Computed values

r2SCAN predicts that SnCu5La12 in Immm, orthorhombic has an average volume per atom of 29.9 Å³/atom. r2SCAN predicts that Ni9Hf2Y in R-3m, rhombohedral has an average volume per atom of 13.2 Å³/atom. r2SCAN predicts that AlAg2La2 in C2/m, monoclinic has an average volume per atom of 26.2 Å³/atom. r2SCAN predicts that LiCuNb2O6 in R3 has an average volume per atom of 10.8 Å³/atom. r2SCAN gives TbSmCF2 in P3m1, trigonal an average volume per atom of 15.4 Å³/atom. r2SCAN predicts that AuRu2La5 in I4/mcm, tetragonal has an average volume per atom of 27.5 Å³/atom. r2SCAN gives Ba(O2)2 (barium superoxide) in C2, monoclinic an average volume per atom of 15.4 Å³/atom. r2SCAN predicts that WPa3N7 in C2221, orthorhombic has an average volume per atom of 13.6 Å³/atom. r2SCAN predicts that Al3NiSc in Pnma, orthorhombic has an average volume per atom of 16.1 Å³/atom. r2SCAN predicts that In9Cu2Sr3 in Immm, orthorhombic has an average volume per atom of 25.6 Å³/atom. r2SCAN gives Mg5Rh4In in P4/mmm an average volume per atom of 16.1 Å³/atom. r2SCAN+rVV10 predicts that Nb2Ag3K3S8 in C2/c, monoclinic has an average volume per atom of 26.8 Å³/atom. r2SCAN predicts that UMg2Li2S6 in C2/m, monoclinic has an average volume per atom of 19.9 Å³/atom. r2SCAN predicts that ZrYP2 in P4/mmm, tetragonal has an average volume per atom of 20.4 Å³/atom. As measured, RhSn (P213) has a volume of 16.90 Å³/atom (diffraction). r2SCAN gives RhSn in Pnma an average volume per atom of 18.8 Å³/atom. r2SCAN+rVV10 predicts that CeK2I6 in R-3, rhombohedral has an average volume per atom of 43.8 Å³/atom. r2SCAN+rVV10 gives Rb2KCaBr5 in Immm an average volume per atom of 38.8 Å³/atom. r2SCAN predicts that Co6FeZr2 in C2/m, monoclinic has an average volume per atom of 13.2 Å³/atom. r2SCAN gives Pa2K2O5F2 in I4/mmm, tetragonal an average volume per atom of 18.8 Å³/atom. r2SCAN+rVV10 gives CuRhF5 in C2/c an average volume per atom of 12.4 Å³/atom. r2SCAN predicts that GaCo3Hf2 in P63/mmc, hexagonal has an average volume per atom of 14.3 Å³/atom. r2SCAN+U predicts that CoSrF4 in I41/a, tetragonal has an average volume per atom of 14.3 Å³/atom. r2SCAN gives Al2Pd4YLa in P-6m2, hexagonal an average volume per atom of 19.7 Å³/atom. r2SCAN predicts that scheelite-type OsRbO4 has an average volume per atom of 18.9 Å³/atom. r2SCAN+U predicts that Cu2CoMn3P6O24 in P1, triclinic has an average volume per atom of 11.6 Å³/atom. As measured, C6H8N4O6S2 (C2/c) has a volume of 10.16 Å³/atom (293 K, diffraction). r2SCAN+rVV10 gives C6H8N4O6S2 in C2/c, monoclinic an average volume per atom of 9.7 Å³/atom. r2SCAN+rVV10 predicts that MnTeSe in P3m1 has an average volume per atom of 23.4 Å³/atom. r2SCAN gives CsPdHg3 in Pm-3m an average volume per atom of 31.2 Å³/atom. r2SCAN gives Zn10Au2Ca in Fmmm, orthorhombic an average volume per atom of 16.3 Å³/atom. r2SCAN+rVV10 gives VP2Se6 in R3 an average volume per atom of 24.5 Å³/atom. r2SCAN gives Al12GaY4 in Im-3m, cubic an average volume per atom of 19.5 Å³/atom. r2SCAN gives Ag3PoF7 in Cm, monoclinic an average volume per atom of 15.4 Å³/atom.